Computed values

tetragonal TaHf₅Si₄ (#83) was studied in r2SCAN, where its colour CIELAB (L*) equals 75, its colour CIELAB (a*) equals 0.00, its colour CIELAB (b*) equals 4 and its colour CIELAB (C*) equals 4.
Within r2SCAN, tetragonal GaZn₄Ba₅ (#123) is found to have a wavelength (dip in reflectance) of 670 nm and a reflectance (dip in reflectance) of 56 %.
tetragonal Mo₂AgYO₈ (#119) was studied in r2SCAN, where its mean Bader charge (Ag) equals 0.80 e, its mean Bader charge (Y) equals 2.34 e, its mean Bader charge (Mo) equals 2.70 e and its mean Bader charge (O) equals -1.07 e.
orthorhombic YSiO₂N (#63) was studied in HSE06, where its calculated least direct gap equals 5.57 eV and its calculated band gap with spin-orbit coupling equals 5.57 eV.
monoclinic ZnMoO₄·H₂O (#15) was studied in r2SCAN, where its formation energy equals -1.66 eV/atom.
triclinic AlAgBr₂Cl₂ (#1) was studied in r²SCAN+rVV10, where its distance to the next valence band equals 0.07 eV.
Within r²SCAN+rVV10, trigonal PaRb₂Cl₆ (#164) is found to have a quadrupole coupling size (Cl) of 4.99 MHz and a highest NQR line (Cl) of 2.67 MHz.
Within r2SCAN, tetragonal Cu₄Pd₈La (#139) is found to have a formation energy of -0.34 eV/atom.
Within r2SCAN, trigonal PdAcTeO₆ (#163) is found to have a sizes of spin moments (with spin-orbit coupling, Pd) of 0.56 μB.
orthorhombic NiCuRb₂O₄ (#43) was studied in r²SCAN+U, where its mean field temperature equals 4.6 K and its Curie Weiss temperature equals -4.6 K.
orthorhombic Sn₂Ga₂S₅ (#33) was studied in r2SCAN, where its electrons per atom (filled shells, Ga 4s) equals 1.0, its band centre from the valence band top (filled shells, Ga 4s) equals -7.98 eV, its electrons per atom (filled shells, Ga 4p) equals 1.7, its electrons per atom (filled shells, Sn 5s) equals 1.8, its band centre from the valence band top (filled shells, Sn 5s) equals -5.24 eV and its electrons per atom (filled shells, Sn 5p) equals 1.7.
cubic AlFeMnTi (#216) was studied in r2SCAN, where its bulk modulus equals 112 GPa.
Mg2GaPN4 (Pmn21) was studied in r2SCAN, where its electrons per atom (filled shells, N 2p) equals 4.6 and its band centre from the valence band top (filled shells, N 2p) equals -2.82 eV.
high-pressure UO₃ was studied in HSE06, where its calculated least direct gap equals 3.81 eV, its calculated band gap with spin-orbit coupling equals 3.33 eV and its calculated least direct gap with spin-orbit coupling equals 3.33 eV. In the lab, UO3 (P21) shows a band gap of 2.17 eV (experimental value quoted from Idriss). In the lab, UO3 (phase not stated) shows a band gap of 2.3 eV.
Within r2SCAN, orthorhombic IrRhCo₄ (#71) is found to have an absorption of a small sphere in water (400 to 700 nm) of 9.5 μm²/μm³ and an absorption of a small sphere in water (700 to 1350 nm) of 3.1 μm²/μm³.
Within r2SCAN, tetragonal PtNi₄Ca₂Ge₃ (#115) is found to have an interband ε2 (3 eV) of 8.4 and an interband ε2 (5 eV) of 7.0.